{"compound": "Na2Hf2O5", "space_group": "C2/m", "system": "ε_[100] = -0.75%, uniaxial", "method": "DD-PBE0", "computed direct band gap [eV]": 6.600}
{"compound": "SnNI", "space_group": "P4/nmm", "method": "LDA+U", "density of states within about 0.2 eV of the Fermi energy [states/eV per atom]": 0.605}
{"compound": "TaNiCu4", "space_group": "F-43m", "method": "hybrid DFT (HSE06)", "average volume per atom [Å3/atom]": 12.5}
{"compound": "ordered Hg0.25Zn0.75Se0.25Te0.75", "space_group": "P3m1", "method": "DFT (r2SCAN)", "lattice parameter a [Å]": 4.311, "unit-cell edge length c [Å]": 14.27, "D_calc [g/cm³]": 6.207, "mean distance to the closest neighbouring atom [Å]": 2.607}
{"compound": "ScCu4Ga", "space_group": "F-43m", "method": "MS2", "average volume per atom [Å3/atom]": 13.3}
{"compound": "YCu3As2", "space_group": "P-3m1", "method": "PET-OMAD-S (machine-learned potential)", "softest optical mode frequency at q = 0 (negative if unstable) [cm⁻¹]": 83.51}
{"compound": "Ca4Zn2SbAsBi2", "space_group": "Cm", "method": "AM05", "remark": "doubtful: it includes the strain energy of another functional's geometry", "E_form [eV/atom]": -0.74}
{"compound": "GaAl2BP4", "space_group": "R3m", "method": "PET-OMat-S (machine-learned potential)", "average volume per atom [Å3/atom]": 18.6}
{"compound": "Cs3AuSeS", "space_group": "R3c", "method": "DFT (PBEsol)", "orientationally averaged effective hole mass (harmonic average) [m₀]": 1.794, "arithmetic mean of the Voigt and Reuss shear moduli [GPa]": 5.37, "polycrystalline Young's modulus (Hill) [GPa]": 14.53, "C11 [GPa]": 23.40, "C12 [GPa]": 13.11}
{"compound": "RbKInF5", "space_group": "Pmmm", "method": "DFT (r2SCAN)", "D_calc [g/cm³]": 3.438, "mean distance to the closest neighbouring atom [Å]": 2.299, "lattice parameter a [Å]": 4.164, "b lattice parameter [Å]": 6.112, "unit-cell edge length c [Å]": 6.346, "average nearest-neighbor distance at the 6-coordinate In site [Å]": 2.059}
{"compound": "VFe", "space_group": "P21/m", "method": "DFT (r2SCAN)", "remark": "not the ground state; doubtful", "average volume per atom [Å3/atom]": 12.4, "measured": "VFe (Pm-3m): volume 12.32 Å³/atom (diffraction)"}
{"compound": "Cs4HgP2", "space_group": "R-3m", "method": "PET-OMAD-S (machine-learned potential)", "softest optical mode frequency at q = 0 (negative if unstable) [cm⁻¹]": 30.22, "directionally averaged lattice thermal conductivity κL at 300 K [W/m-K]": 0.644, "basal-plane (⊥ c) lattice thermal conductivity at T = 300 K [W/m-K]": 0.661, "c-axis κ_lat at 300 K [W/m-K]": 0.610, "mean phonon thermal conductivity κph at 300 K, excluding phonon-isotope scattering [W/m-K]": 0.644}
{"compound": "ordered ZnS0.25Se0.5Te0.25", "space_group": "I-42m", "method": "AM05+U", "softest optical mode frequency at q = 0 (negative if unstable) [cm⁻¹]": 71.78}
{"compound": "ordered Mg0.2Zn0.8S0.6Te0.4", "space_group": "I-4m2", "method": "PET-OMat-S (machine-learned potential)", "bulk modulus [GPa]": 53}
{"compound": "BaCa2I6", "space_group": "R-3m", "method": "r2SCAN+rVV10", "effective mass of electrons [m₀]": 0.89}
{"compound": "Au3Cu2Ag", "space_group": "C2/m", "method": "hybrid DFT (HSE06)", "computed energy band gap [eV]": 0.00}